- MnFeS3 (P21/m): HSE06 (remark: doubtful: it includes the strain energy of another functional's geometry) formation energy -0.32 eV/atom
- BaNb2O6 (barium metaniobate) (Pbam): r²SCAN electron effective mass 1.01 m_e
- TiNb2V (110) (F-43m), 4.5-Å-thick slab: PBEsol+SOC (remark: doubtful: it includes the strain energy of another functional's geometry) surface energy 2.22 J/m2
- Zr6C5O (C2/m), (010) surface, 4.9 Å film: r²SCAN surface energy 3.96 J/m2
- YNpH4 (P4/mmm): r²SCAN+SOC density of states within about 0.4 eV of the Fermi level 0.369 states/eV per atom, largest spin moment on one atom 3.534 μB, largest orbital moment on one atom, in size 1.724 μB
- Ga2Al4P3As3 (Pmm2), neutral Al vacancy (site 2 of 4), 24-atom cell, from the pure elements: SG4 (remark: doubtful: it includes the strain energy of another functional's geometry) formation energy 4.26 eV
- La3Zn2Sn2 (Immm): PBEsol bulk modulus 59 GPa
- Sc6Cd5Si (Cmmm): N12 density of states within about 0.4 eV of the Fermi level 0.855 states/eV per atom
- TlHClBr (Cm): HISS calculated band gap 4.50 eV
- ilmenite-type sodium manganese trichloride: HSE06 volume 23.8 Å³/atom [expt.: volume = 23.36 Å³/atom (diffraction)]
- Ir3CoCu2Al6 (Pmm2), Au_Cu (14-fold site), site fraction 1/8: PBEsol lattice constant a 2.927 Å, lattice constant b 4.219 Å, lattice constant c 12.69 Å, mean distance from the doped site to its 14 nearest neighbours 2.798 Å, change in volume per atom 0.852 %
- Mg4W3TeO16 (C2): PBEsol electron effective mass 1.60 m_e
- Sn2NiF6, Cr_Ni in a sheet, site fraction 1/4: LDA+U net spin moment of the cell 8 μB, largest spin moment on one atom 2.800 μB
- HfSi2C3 (Imm2), Lu_Hf, site fraction 1/9: r²SCAN substitution energy 1.37 eV
- Y3Sc2GaN6 (Cm): r²SCAN lattice constant a 14.50 Å, lattice constant b 3.339 Å, lattice constant c 6.741 Å
- theta-Al2Cu, Na_Al, with 6.25% sodium: HSE12 density of states within about 0.4 eV of the Fermi level 0.277 states/eV per atom
- SnGe6Si (Cm): rMS-RPBEl density of states within about 0.4 eV of the Fermi level 0.040 states/eV per atom
- Ru3CoNiAl5 (P4mm): HSE06 (remark: doubtful: it includes the strain energy of another functional's geometry) formation energy -0.76 eV/atom
- Y2SSe2 (010) (Immm), 5.6-Å-thick slab: HSE06 ionization potential 6.26 eV
- ZnTe (zinc telluride), Mn_Zn, site fraction 1/16: HSE06 substitution energy -0.16 eV
- Sn6Ge7Si3 (Pm), neutral Ge_Sn (site 3 of 6), 32 atoms per supercell, pure elements as reference: LDA (remark: doubtful: it includes the strain energy of another functional's geometry) formation energy -0.06 eV
- La6CoZn2 (P-62m): r²SCAN+rVV10 density of states within about 0.4 eV of the Fermi level 1.149 states/eV per atom
- InGa5S6 (P3m1), Zn substituting for In, 1 in 4: HSE06+D3(BJ) (remark: doubtful) net spin moment of the cell 1 μB
- LaMnO3 (lanthanum manganite) (Pnma): WC calculated widest gap near the Fermi level 0.253 eV, calculated gap between filled and empty levels 0.000 eV [expt.: band gap = 1.3 eV (orthorhombic perovskite)]
- Mg2TeS5 (C2/c): revTPSS density of states within about 0.4 eV of the Fermi level 0.165 states/eV per atom
- Pd3AuBi2Sb6 (R-3), neutral Va_Bi, 48-atom simulation cell: SCAN+rVV10 density of states within about 0.4 eV of the Fermi level 0.403 states/eV per atom
- Cs3TlGa2O6 (C2/m): PBEsol static dielectric constant 20.4
- Fe3Al2Si (P63/mmc), (10-10) surface, 4.1 Å film: r²SCAN density of states within about 0.2 eV of the Fermi level 0.574 states/eV per atom, spin polarisation near the Fermi level -56.28 %, largest spin moment on one atom 2.664 μB
- IrNiSn4 (101) (P4/mmm), 3.6-Å-thick slab: HSE06 work function 4.09 eV
- PtCuAl (F-43m): PBEsol formation energy -0.39 eV/atom
- Cr2Ti2NbN5 (I4mm), neutral Va_Ti (site 1 of 2), 50-atom simulation cell: r²SCAN (remark: not the ground state) density of states within about 0.4 eV of the Fermi level 0.298 states/eV per atom, spin polarisation near the Fermi level -0.58 %, largest spin moment on one atom 2.503 μB
- Y2Pt3AlSi4 (P-4m2): PBEsol density of states within about 0.4 eV of the Fermi level 0.287 states/eV per atom